First-principles data

Formula; Symmetry; experiment; Functional; Shear modulus μ [GPa]; E-modulus [GPa]; Poisson ratio; Mass per unit volume [g/cc]; Hydrostatic bulk modulus [GPa]; Universal anisotropy index A^U
Rh6TiW; #187; -; r2SCAN; 143; 366; 0.28; 12.6; 283; 0.13
TaCr2; P63/mmc; density 11.2 g/cm³ (C14); r2SCAN; 87.7; 237; 0.35; 11.5; 260; 0.12
Ga8Rh3Y3; #71; -; r2SCAN; 56.1; 143; 0.27; 7.54; 105; 0.16
CaHfMn2O6; #146; -; r2SCAN+U; 67.5; 176; 0.30; 6.07; 140; 0.32
C4H6AgN3O5; #62; -; r2SCAN+rVV10; 5.5; 15.4; 0.40; 2.60; 25.7; 1.8
Au3Pd2Y3; #189; -; r2SCAN; 33.7; 90.9; 0.35; 10.5; 98.3; 0.09
NiWO4; P21/c; NiWO4 (monoclinic wolframite, P2/c): bulk modulus 137 GPa (powder, high-pressure synchrotron XRD); r2SCAN+U; 95.4; 245; 0.28; 7.77; 188; 1.6
C6H14Cl4N4; Pnnm; -; r2SCAN+rVV10; 9.4; 25.2; 0.34; 1.68; 25.0; 3.3
AgCoY; #63; -; r2SCAN; 28.8; 76.4; 0.33; 7.20; 71.6; 0.62
Al2InZr2; #127; -; r2SCAN; 68.4; 169; 0.23; 5.85; 106; 0.81
O3PbSn; #227; O3PbSn (phase not stated): density 8.1 g/cm³; r2SCAN; 58.2; 153; 0.31; 8.29; 137; 0.04
CrPd3S4; #215; -; r2SCAN; 9.7; 27.4; 0.41; 4.73; 53.5; 6.9
AuC2InTi4; #187; -; r2SCAN; 81.8; 208; 0.27; 7.59; 152; 0.28
Ca2MoO6Ta; #14; -; r2SCAN+U; 89.1; 228; 0.28; 6.14; 174; 0.37
Ca2Rh2Sn; #71; -; r2SCAN; 31.9; 84.4; 0.32; 6.11; 74.8; 0.63
Cu3Pd2Sr; #191; -; r2SCAN; 45.6; 120; 0.31; 8.11; 104; 0.16